When the (100) facet of tetragonal HfSiO4 (I41/amd, no. 141) (terminated by O over HfSiO2) is calculated with DFT-r2SCAN, the perpendicular relaxation of the outermost oxygen atoms away from the slab's central plane is -0.05 Å. When the (10-10) facet of hexagonal Ga2Pt3Ca (P6/mmm, no. 191) (terminated by half a plane of CaPt over Ga) is calculated with DFT-r2SCAN, the half the trace of the surface stress tensor (tensile positive) is 2.5 N/m. We ran DFT-HSE06 on the V_Zr–V_O complex in monoclinic ZrHfO4 (Pc, no. 7) (an ordered alloy) and found that its charge-state transition level (2-/3-) referenced to the VBM is 5.03 eV, its charge-state transition level (2-/3-) under the CBM is 0.55 eV, its charge-state transition level (3-/4-) referenced to the VBM is 5.37 eV and its charge-state transition level (3-/4-) under the CBM is 0.21 eV. When the point defect N_O in monoclinic PdSO4 (C2/c, no. 15) (site 8f at 0.17 0.06 0.79) is calculated with r²SCAN with HSE06 band edges, the free-to-bound emission linewidth at 300 K (hole capture in charge state -1) is 0.49 eV. When the point defect O_i in triclinic Pr5Si2O17Se3F (P-1, no. 2) (in the growth that favours it most) is calculated with r²SCAN with HSE06 band edges (remark: further charges may be stable), the formation energy ΔEf with the Fermi level at the center of the bandgap is 1.19 eV. We ran DFT-r2SCAN on the (310) surface of Sr3Ta4O12 (Im-3) (ending in half a plane of O over SrTa2O2 and, on the other side, ending in half a plane of O over 2 O and Sr2Ta2O2) and found that its average surface energy is 1.34 J m-2 and its average of the principal surface stresses (mean of both faces, tension positive) is 1.9 N/m. When the (101) facet of tetragonal Zr4GeSi (P4/mcc, no. 124) (terminated by 2 Zr over GeSi) is calculated with DFT-r2SCAN, the work function is 3.3 eV. When a self-trapped electron in Ba2GeAs2 (P21/c) is calculated with r²SCAN+rVV10 (remark: no self-trapped carrier was found), the self-trapping energy EST is 0.00 eV. When the point defect V_O^× in trirutile-type NiSb2O6 (site 4f at 0.31 0.31 0, O-rich) is calculated with r²SCAN+U, the change in total magnetization is 0.0 μB. We ran r²SCAN+rVV10 on the (100) facet of orthorhombic In2Ca3As4 (Pnnm, no. 58) (terminated by half a plane of Ca over In) and found that its surface energy σ is 0.7 J m-2. When Al on Zn's site next to Al on Zn's site in InGaZnO4 (P2/m) (an ordered alloy) is calculated with DFT-r2SCAN, the E_bind for Al_Zn^• + Al_Zn^• → (Al_Zn-Al_Zn)^•• (isolated defects minus complex) is -0.43 eV. When vacancy-assisted diffusion of substitutional Hf on Ga sites in wurtzite GaN (doubly negative) is calculated with RPA+ on r²SCAN's orbitals (remark: this method missed its lab check), the (0 0 1) in-plane migration barrier is 2.57 eV. When a random substitutional alloy of (BaxSr1−x)2ZnWO6 (x = 0.25) (Fm-3m, no. 225) is calculated with DFT-HSE06 (remark: The cell didn't keep the structure that is given, since the atoms of one kind of site moved 0.25 Å together, so its values are those of a distorted form), the computed fundamental gap including spin–orbit effects is 4.57 eV and the computed smallest valence-to-conduction band separation at the same k-point is 4.67 eV. When a random alloy of Sc0.5Mn0.5S (Fm-3m) is calculated with DFT-r2SCAN, the average magnitude of the local Mn spin moment (atomic spheres) is 4.20 μB and the average magnitude of the local Sc spin moment (atomic spheres) is 0.07 μB. We ran r²SCAN+rVV10 on the (001) facet of monoclinic NiPS3 (C2/m, no. 12) (terminated by 3 S over P, from the bulk band edges) and found that its valence band maximum below the vacuum level is 6.2 eV. Experiment gives NiPS3 (C2/m) an ionisation energy of 6.2 eV (UV photoelectron spectroscopy). We ran r²SCAN with HSE06 band edges on the point defect V_Ba in hexagonal perovskite Ta4Ba5O15 (site 1a at 0 0 0) and found that its zero-phonon line energy E_ZPL for capture of an electron by the defect with charge -1 is 3.54 eV, its lattice relaxation energy for electron capture by the -1 charge state is 1.31 eV, its ⟨ħω⟩ (e⁻ capture, initial q = -1) is 47 meV, its lower-bound Huang-Rhys factor for capture of an electron by the defect with charge -1 is 27.7, its classical electron capture barrier ΔEb (initial charge -1) is 0.95 eV and its vertical emission energy for radiative electron capture by the -1 state is 2.23 eV.